DFT results

MgMo5Se8 (F-43m) was studied in LDA, where its volume equals 21 Å³ per atom.
Within RPA@r2SCAN, Ga₂Sb₂NP₃ (P3m1) is found to have a formation energy of 0.1 eV per atom.
As measured, unstrained ZnS (phase not stated) has a hole mass of 0.57 m_e (weighted average). Within vdW-DF-C09, 15R-ZnS (-1.5% uniaxial strain along [0001]) is found to have a hole mass (harmonic mean over directions) of 0.401 m_e.
Within r²SCAN, a 2D sheet of ZnCl₂ (-0.75% biaxial strain in its plane) is found to have a computed band gap of 5.3 eV.
Within PET-MAD-S 1.6 (machine-learned potential), KNa2VO4 (I-42m) is found to have a bulk modulus of 46 GPa.
MnNi₂ (P2₁/m) (-3% uniaxial strain along [100]) was studied in PBEsol, where its volume equals 11 Å³ per atom.
Within r²SCAN, Hf₂TaCo₉ (R3̄m) is found to have a density of states within about 0.4 eV of the Fermi level of 1.313 states/eV per atom.
C₇H₃ClN₂O₂ (P1̄) (+1.6% uniaxial strain along [010], other dimensions held) was studied in r2SCAN+D3(BJ), where its computed band gap equals 2.9 eV.
Within PET-OMAD-S (machine-learned potential), δ-WN (P6̄m2) is found to have an elastic Debye temperature of 415.3 K.
Within PET-OMat-S (machine-learned potential), CaFePdGe₂ (I4̄m2) (remark: not the ground state) is found to have a formation energy of -0.5 eV per atom.
Within r²SCAN, IrIn₂BiO₈ (Cmmm) (-0.8% biaxial strain in the (001) plane) is found to have a longest distance from In to its first shell of neighbours of 2.170 Å and a strain normal to the (001) plane of 0.537 %.
Within SevenNet-l3i5 (machine-learned potential), Ca₆In₂O (Fm3̄m) is found to have a volume of 27 Å³ per atom.
Zr₃Pt₂NiGe₃ (P3m1) (on the lattice of Ti3Pt2NiGe3) was studied in PBEsol, where its computed band gap equals 0.9 eV.
Within evGW0@r2SCAN, CsAlS₂ (C2/c) (-2.25% uniaxial strain along [010], other dimensions held) is found to have a computed smallest direct gap of 5.707 eV.
Within r²SCAN, Mg₂SnTe₃ (P3̄m1) is found to have a shear modulus (Hill average) of 27.92 GPa, a Young's modulus (Hill average) of 70.09 GPa, an elastic constant C11 of 82.23 GPa, an elastic constant C12 of 28.88 GPa, an elastic constant C13 of 31.61 GPa and an elastic constant C33 of 81.25 GPa.
Zr₄RuAlC₂ (P6̄m2) was studied in PET-MAD-S 1.6 (machine-learned potential), where its formation energy equals -0.7 eV per atom.
Ba₄W₂SO₇ (C2/m) was studied in r²SCAN, where its volume equals 17 Å³ per atom.
Within PET-MAD-S 1.6 (machine-learned potential), Ru₂As₃P (Pm) is found to have a formation energy of -0.5 eV per atom.
Mg2LuSbO6 (R3) was studied in BEEF-vdW, where its bulk modulus equals 142 GPa.
Within r²SCAN, MgCdZn2O4 (I-4m2) (remark: doubtful) is found to have a hole mass (harmonic mean over directions) of 0.692 m_e.
Within MS2, BeAg₂SnS₄ (I4̄2m) (remark: doubtful: it includes the strain energy of another functional's geometry) is found to have a formation energy of -0.4 eV per atom.
Within r²SCAN, YSn2 (I41/amd) (remark: doubtful: the cell is unstable against strain in DFT) is found to have an elastic constant C11 of 94.35 GPa, an elastic constant C12 of 43.98 GPa, an elastic constant C13 of 35.30 GPa, an elastic constant C33 of 103.0 GPa and an elastic constant C44 of -7.67 GPa.
Within r²SCAN, Ga3SiCP2N (Pm) is found to have a volume of 15 Å³ per atom.
Within HSE06, WRu₆Al₅ (Cmmm) is found to have a density of states within about 0.4 eV of the Fermi level of 0.336 states/eV per atom.
AmSb (R3̄m) was studied in PBEsol, where its formation energy equals -0.8 eV per atom.
Experimentally, SiC (cubic, F-43m) has a smallest direct gap of 6.0 eV (300 K). Within DD-PBE0, 8H-SiC is found to have a computed smallest direct gap of 3.833 eV.
In the lab, C2N2S (Pbca) shows a volume of 18.88 Å³/atom (diffraction). Within r2SCAN+D4, C₂N₂S (Cmce) is found to have a volume of 20 Å³ per atom.
As measured, unstrained CeAuGe (P63mc) has an ordered moment of 1.05 μB (for Ce, 1.5 K, neutron powder diffraction). Within PBEsol, CeAuGe (P6₃mc) (-1.6% biaxial strain in the (11-20) plane) is found to have a spin polarisation near the Fermi level of 86.14 %, a largest spin moment on one atom of 0.796 μB, an energy relative to the unstrained cell of 5.703 meV/atom and a mean in-plane stress, positive in tension of -2.476 GPa.
MgAg₂SnSe₄ (I4̄2m) (-0.75% biaxial strain in the (110) plane) was studied in r²SCAN, where its energy relative to the unstrained cell equals 0.728 meV/atom and its mean in-plane stress, positive in tension equals -0.550 GPa.
GeGa₂S₄ (C2/m) was studied in r²SCAN, where its density equals 4.070 g/cm³, its mean distance to the nearest neighbour equals 2.389 Å, its lattice constant a equals 13.24 Å, its lattice constant b equals 3.719 Å, its lattice constant c equals 6.052 Å and its β of the conventional cell equals 111.3 °.
Cu₃Pt₃NiSn (Amm2) was studied in r²SCAN, where its formation energy equals -0.2 eV per atom.
Within PBEsol, HgMn₃S₂Te₂ (R3m) is found to have a density of states within about 0.2 eV of the Fermi level of 0.458 states/eV per atom, a spin polarisation near the Fermi level of -51.24 % and a largest spin moment on one atom of 4.077 μB.